r2SCAN meta-GGA predicts that tetragonal zircon bismuth vanadium tetraoxide has a frequency of the highest optical mode at q = 0 neglecting LO–TO splitting of 877 cm⁻¹, a dominant Raman peak position (700–1400 cm⁻¹ window) of 877 cm⁻¹, a Raman scattering efficiency of the strongest peak in the 700–1400 cm⁻¹ range of 1140.0 10⁻⁹ per cm and steradian, a total Raman scattering efficiency in the 700–1400 cm⁻¹ range (excluding LO modes) of 1513.7 10⁻⁹ per cm and steradian and an integrated intensity of the strongest Raman peak between 700 and 1400 cm⁻¹ relative to the whole spectrum of 35 %. Experiment gives it a highest zone-centre phonon of 858 cm⁻¹ (Raman).

anisotropic Eliashberg theory in PBEsol predicts that L10 AgAu has a superconducting critical temperature T_c (anisotropic Migdal–Eliashberg) of 0.0 K.